Calculated properties

Formula & Space group & System & Method & Remark & Result & experimental value \\
\hline
TiMgN$_{2}$ & P3m1, No. 156 & - & r²SCAN & doubtful & hole effective mass m$_{h}$* harmonically averaged over directions 0.521 mₑ & - \\
CaIrO3-type gallium oxide & Cmcm, No. 63 & - & PBEsol & - & average volume per atom 9.3 Å³ per atom & Ga2O3 (C2/m): volume 10.44 Å³/atom (273 K, diffraction) \\
Sn$_{2}$VSe$_{6}$ & C2/m, No. 12 & - & r²SCAN+D3(BJ) & doubtful: the k-mesh, or the interpolation on it, may be too coarse & magnetic moment per atom 0.13 μB/atom & - \\
PtSr$_{3}$ & P6$_{3}$22, No. 182 & - & PBEsol & - & calculated band gap 0.00 eV & - \\
K$_{2}$Sb$_{2}$SSe$_{3}$ & P1, No. 1 & - & PBEsol & - & effective mass of electrons 0.36 mₑ & - \\
Sn$_{8}$S$_{5}$SeTe$_{2}$ & P2/m, No. 10 & - & PBEsol & - & average volume per atom 25.8 Å³ per atom & - \\
MgNa$_{2}$SiS$_{4}$ & I$\bar{4}$2m, No. 121 & - & r²SCAN & - & calculated direct band gap 3.937 eV & - \\
LiBrF6 & R-3m & - & HSE06 & doubtful & effective mass of electrons 2.42 mₑ & - \\
Bi$_{2}$CaS$_{4}$ & R$\bar{3}$m, No. 166 & - & MS1 & - & hole effective mass m$_{h}$* harmonically averaged over directions 0.832 mₑ & - \\
GaMnSbS & R3m, No. 160 & - & PET-OMat-S (machine-learned potential) & not the ground state & minimum optical phonon frequency ω$_{min}$ at the Γ point (imaginary modes negative) 48.67 cm⁻¹ & - \\
KGeVCl$_{6}$ & C2, No. 5 & spin spiral, turn angle 90° & PBEsol & doubtful & relative energy (FM start = 0) 81.59 meV per V atom & - \\
Hf$_{2}$CS MAX phase & P6$_{3}$/mmc, No. 194 & (0001)-plane biaxial strain: -3%, cell clamped out of plane & BEEF-vdW & - & DOS near E$_{F}$ (about ±0.2 eV) 0.167 states/eV per atom; energy relative to the unstrained structure 36.91 meV atom⁻¹; mean in-plane normal stress in the tension-positive convention -14.06 GPa & - \\
TiPt2Al & P4/mmm & - & PET-OMat-S (machine-learned potential) & - & formation energy -0.96 eV atom⁻¹ & - \\
tetragonal perovskite strontium stannate & - & ε_[110] = -2.4%, uniaxial & MACE-MPA-0 (machine-learned potential) & - & average volume per atom 13.5 Å³ per atom & unstrained SrSnO3 (Pnma): volume 13.07 Å³/atom (diffraction) \\
WPd2Au & R-3m & - & PET-MAD-S 1.6 (machine-learned potential) & - & shear modulus (VRH average) 49.42 GPa; polycrystalline Young's modulus (Hill) 135.0 GPa; elastic stiffness constant C$_{11}$ 268.8 GPa; elastic stiffness constant C$_{12}$ 166.0 GPa; elastic stiffness constant C$_{13}$ 92.69 GPa; elastic stiffness constant C$_{33}$ 278.9 GPa & - \\
PbSiC$_{2}$ & Pmm2, No. 25 & under an applied pressure of 0.5 GPa & LDA & - & DOS near E$_{F}$ (about ±0.2 eV) 0.325 states/eV per atom & - \\